Computed values

When Nb2CoSi3 (#65) is calculated with r2SCAN, the density of electronic states g(E) within roughly 0.2 eV on either side of the Fermi level is 0.549 states/eV per atom.

We ran r2SCAN on Ga3AlN3P (R3m) (-1.5% biaxial strain in the (0001) plane) and found that its average volume per atom is 12.9 Å3/atom.

When Ba4Mg3Zn (#123) is calculated with AM05, the formation energy from the elements is -0.06 eV atom⁻¹.

When Cr3Ir (#221) is calculated with PBEsol, the density of electronic states g(E) within roughly 0.2 eV on either side of the Fermi level is 1.262 states/eV per atom, the avg. Fermi velocity vF is 4.088 10⁵ m/s, the Hill shear modulus is 118.6 GPa, the Young's modulus (Voigt–Reuss–Hill average) is 314.6 GPa, the elastic modulus C11 is 401.1 GPa and the elastic modulus C12 is 252.3 GPa.

When BaCa2ZnSnSiO8 (P3) is calculated with HSE06+BSE, the n at 589 nm including e–h interaction is 2.006.

We ran HSE06 on NiAs-type NbS and found that its density of electronic states g(E) within roughly 0.2 eV on either side of the Fermi level is 0.531 states/eV per atom and its avg. Fermi velocity vF is 6.712 10⁵ m/s.

When Ag2Li2MoO4 (#12) is calculated with optB88-vdW (remark: doubtful: it includes the strain energy of another functional's geometry), the formation energy from the elements is -1.61 eV atom⁻¹.

When C16H10CdN4O2 (#2) is calculated with r2SCAN+D3(BJ), the average volume per atom is 10.0 Å3/atom.

We ran PET-OMAD-S+D3(BJ) (machine-learned potential) on InAl4N4As (#82) and found that its Hill shear modulus is 71.35 GPa, its Young's modulus (Voigt–Reuss–Hill average) is 185.4 GPa, its elastic modulus C11 is 221.7 GPa, its elastic modulus C12 is 106.8 GPa, its elastic modulus C13 is 126.8 GPa and its elastic modulus C33 is 226.7 GPa.

We ran r2SCAN+rVV10 on Tl2Sc2As2O (#139) (constrained to the K2Sc2As2O lattice) and found that its ⟨dNN⟩ is 2.625 angstrom and its average of the 14 shortest interatomic distances from the Tl site is 3.586 angstrom.

As measured, CS14 (R-3m) has a volume of 25.30 Å³/atom (diffraction). We ran rVV10 on CS14 (#166) and found that its average volume per atom is 25.4 Å3/atom.

We ran SCAN on Y2Pt4ZnPb3 (P-4m2) (on the lattice of Y2Pt4ZnGa3) and found that its calculated energy band gap is 0.00 eV.